Crystal, Space group, observed, Method, Result
MgNb2O6, C2/m, "MgNb2O6 (Pbcn): optical gap = 4.2 eV (single crystal, 15 K, optical absorption edge)", r²SCAN+D3(BJ), theoretical band gap 4.39 eV
TiLiNaF₆, #149, -, r2SCAN, lowest optical phonon frequency at Γ (imaginary shown as negative) 95.03 cm-1; mean high-frequency relative permittivity 2.298; long-wavelength index of refraction (isotropic average) 1.516; refractive index difference ne − no 0.015
WNbC, #156, -, BEEF-vdW, "D(E) averaged from about 0.2 eV below to about 0.2 eV above EF 0.375 states/eV per atom; mean Fermi velocity ⟨vF⟩ 6.150 10⁵ m/s; direction-averaged Drude plasma frequency 5.547 eV; unscreened plasma energy in the basal plane 5.332 eV; bare c-axis plasma frequency ωp,c 5.953 eV; direction-averaged ρλ 10.73 10⁻¹⁶ Ω m²"
Te2As2S, R-3m, -, PET-OMat-S+D3(BJ) (machine-learned potential), average volume per atom 24.8 Å^3/atom